DFT results

Calculations on W3Mo4Mn (space group No. 229) with r2SCAN meta-GGA yield a maximum magnetic moment on an individual atom of 3.25 μ_B, a μ0M of 0.23 T, an absolute spin polarisation at the Fermi level of 3 % and an E(lowest non-FM order) − E(FM) of 141 meV per magnetic atom. Calculations on MgZr2I4Cl2 (space group P-3m1) (temperature: 300) with Boltzmann equation in r2SCAN+rVV10 yield an orientation-averaged phonon thermal conductivity at 300 K from r²SCAN Boltzmann transport calculations of 7.14 W/(m·K). With r2SCAN+rVV10, we obtain for Ag4CuI4Br (space group I4) a formation energy per atom of -0.23 eV per atom. Calculations on MnBr2 (space group No. 122) with r2SCAN+U yield a me* of 0.56 mₑ. Calculations on NbO2F (space group No. 123) with derived from perturbation theory for the dielectric response (r2SCAN) yield a maximum principal refractive index n_max of 2.45 and a max. principal BEC of Nb of 11.20 e. Calculations on Zr4RuPt (space group No. 97) (wavelength: 633, thickness: 10) with r2SCAN meta-GGA yield a minimum plasma energy over polarizations of 3.26 eV, a ratio of the second-largest to the largest principal plasma energy of 1, a 633 nm reflectivity of 57 %, a plasmonic FOM (−Re ε/Im ε) at 633 nm of 0.01, a CIELAB lightness of 80 and an a* of 0.00. With r2SCAN meta-GGA, we obtain for KNaRe2N4 (space group No. 164) a magnetic moment of 0.00 Bohr magnetons per atom. With r2SCAN+rVV10, we obtain for Rh2CuSb (space group No. 139) a crystal density of 11.24 g/cc, a decomposition energy ΔEd (compound minus competing phases) of -33 meV/atom, an atomization energy per atom of 4.97 eV per atom and a DOS at the Fermi level of 0.32 per eV per atom. Calculations on LiSiC2 (space group No. 164) (gap: HSE06, wavelength: 589, thickness: 500) with r2SCAN with independent particles and HSE06's gap, at 589 nm yield a real part of the refractive index at 589 nm (provided the direct gap exceeds the photon energy) of 2.51 and a Δn at 589 nm (for hν < direct Eg) of 0.136. Calculations on LaIn3 (space group No. 221) with phonons alone in PBEsol, at 300 K yield an electron mean free path λ (300 K) of 8.4 nm. Calculations on Hg2HfCl6 (space group No. 2) with rev-vdW-DF2 yield a calculated minimum direct band gap of 2.55 eV. Calculations on LaPtSn (space group P-62m) with GGA-PBEsol yield a logarithmically averaged phonon energy ħω_log of 9.9 meV and a λ × mean-squared phonon energy of 22 meV². Calculations on NaCo2AuO4 (space group No. 187) with r2SCAN+U yield a crystal density of 8.20 g/cc and a decomposition energy ΔEd (compound minus competing phases) of 8 meV/atom. Calculations on orthorhombic LaTaO4 with r2SCAN meta-GGA (remark: without LO-TO splitting) yield a maximum zone-center phonon frequency (no LO-TO splitting) of 828 cm⁻¹. Experimentally, LaTaO4 (P21/c) has a highest zone-centre phonon of 832 cm⁻¹ (polycrystal, 97.5% dense, infrared reflectivity fit). Calculations on LiH2PO4 (space group No. 33) with r2SCAN meta-GGA yield an electronic contribution to the dielectric constant of 2.24, a frequency of the lowest-lying optic mode at the zone centre of 78 cm⁻¹ and a highest Γ-point phonon frequency including LO–TO splitting of 3287 cm⁻¹. Calculations on KCd4P3 (space group R-3m) with r2SCAN meta-GGA yield a magnetic moment of 0.00 Bohr magnetons per atom.